Simulation summary

When tetragonal Ba₂Hg (I4/mmm, No. 139) is calculated with r2SCAN meta-GGA, the density is 5.75 g/cm³, the cohesive energy is 1.95 eV/atom and the states at Fermi level is 1.02 per eV per atom.
Measurements on Cu2ZnSiS4 (Pmn21) find a volume of 18.26 Å³/atom (296 K, diffraction). We ran DFT (PBE) on Cu2ZnSiS4 (Pmn21) and found that its volume is 18.4 Å³/atom.
We ran r2SCAN meta-GGA on monoclinic Ba₂Li₃N₄Ta (C2/c, No. 15) and found that its density is 5.73 g/cm³, its energy above competing phases is -23 meV/atom and its cohesive energy is 4.62 eV/atom.
When tetragonal AlLa₂MnO₆ (I4/mmm, No. 139) is calculated with r2SCAN meta-GGA, the calculated band gap is 1.28 eV.
We ran r2SCAN meta-GGA on orthorhombic C₃CoCu₂N₃ (Cmc2₁, No. 36) and found that its formation energy is 0.42 eV/atom.
We ran DFT (PBE) on tetragonal CsN₂Nb (I-42d, No. 122) and found that its volume is 21.7 Å³/atom.
We ran r2SCAN meta-GGA on orthorhombic Mn₂O₆RaY (Pmc2₁, No. 26) and found that its magnetic moment is 0.70 μB/atom.
When orthorhombic EuPdSb (Pnma, No. 62) is calculated with r2SCAN meta-GGA, the largest atomic moment is 6.76 μB, the magnetisation is 0.00 T, the size of the spin polarisation at Fermi level is 0.0 % and the lead of parallel spins over the best other order is -14 meV per magnetic atom.